Calculated properties

Calculations on monoclinic Pb3Ge5Se2Te6 in Cm, monoclinic (+1% uniaxial deformation along [100], cell otherwise fixed) with LAK yield a calculated bandgap energy of 0.64 eV.
Calculations on In2Al5P6As in R3m (+1.5% biaxial strain in the (11-20) plane, other dimensions held) with HSE06 yield a mean distance to the closest neighbouring atom of 2.416 Å, a minimum first-shell coordination distance d_min of As of 2.460 Å and a maximum first-shell As–neighbour separation r_max of 2.662 Å.
Calculations on cubic BaPbO3 in Pm-3m, cubic with SevenNet-l3i5 (machine-learned potential) yield an average volume per atom of 16.5 Å3/atom. Measurements on BaPbO3 (C2/m) find a volume of 15.47 Å³/atom (diffraction).
Calculations on triclinic C5H10N10O2 in P-1, triclinic (at 0.5 GPa) with r²SCAN+D3(BJ) (remark: doubtful: the cell isn't fully relaxed) yield a harmonic average of the effective mass of holes over crystal directions of 4.556 mₑ.
Calculations on orthorhombic MnCo2Ni5 in Cmmm, orthorhombic with MEAM (force field) yield an average volume per atom of 11.1 Å3/atom.
With r2SCAN, we obtain for Na2TlCl5 in I4mm an average electron effective mass of 0.64 mₑ.
Calculations on inverse Heusler Fe2CoSi in F-43m (+1% biaxial strain in the (001) plane) with PBEsol+DMFT yield a largest long-lived d-shell local moment in the paramagnetic state of 2.403 Bohr magnetons and an instantaneous d-shell moment (maximum over sites) of 2.648 Bohr magnetons.
With r²SCAN+D3(BJ), we obtain for monoclinic Hf2Ti2SnS10 in C2/m, monoclinic (+2.4% biaxial strain parallel to (100), zero out-of-plane strain) a harmonic average of the effective mass of holes over crystal directions of 0.802 mₑ, a strain energy of 8.866 meV/atom and a mean in-plane stress (negative in compression) of 2.831 GPa.
Calculations on cubic Cr7Ge in Pm-3, cubic with PBEsol yield a K_0 of 261 GPa.
With PBEsol, we obtain for orthorhombic AuZn3 in Pmm2, orthorhombic (keeping the AuAg3 lattice) (remark: doubtful) an average v_F of 11.01 10⁵ m/s.
Calculations on Mn5Fe in Amm2 with MEAM (force field) yield an average volume per atom of 12.3 Å3/atom.
With r²SCAN+rVV10, we obtain for orthorhombic PbHgS2 in Amm2, orthorhombic (at 4 GPa) a mean density of states in a window of roughly ±0.2 eV centred on E_F of 0.218 states/eV per atom and an average v_F of 5.198 10⁵ m/s.
Calculations on cubic CdCoAl4O8 in F-43m, cubic with B1WC yield a largest atomic spin magnetic moment of 2.655 Bohr magnetons.
Calculations on trigonal Ba3SrNb2O9 in P-3m1, trigonal with r2SCAN yield an a of 5.959 Å, a unit-cell parameter c of 7.653 Å, a theoretical density of 5.851 g cm⁻³, a mean distance to the closest neighbouring atom of 2.173 Å, a minimum first-shell coordination distance d_min of Nb of 1.894 Å and a maximum first-shell Nb–neighbour separation r_max of 1.894 Å.
Calculations on monoclinic ordered Ta0.5Nb0.5Pd3 in P21/m, monoclinic (at 4 GPa) with r2SCAN yield an a of 4.838 Å, a b-axis lattice constant of 4.544 Å, a unit-cell parameter c of 10.95 Å, a theoretical density of 12.59 g cm⁻³, a mean distance to the closest neighbouring atom of 2.733 Å and a minimum first-shell coordination distance d_min of Ta of 2.729 Å.
Calculations on triclinic ordered AgInSe1.25S0.75 in P1, triclinic ((001) in-plane biaxial strain of -1%) with HSE06 yield an average volume per atom of 26.7 Å3/atom.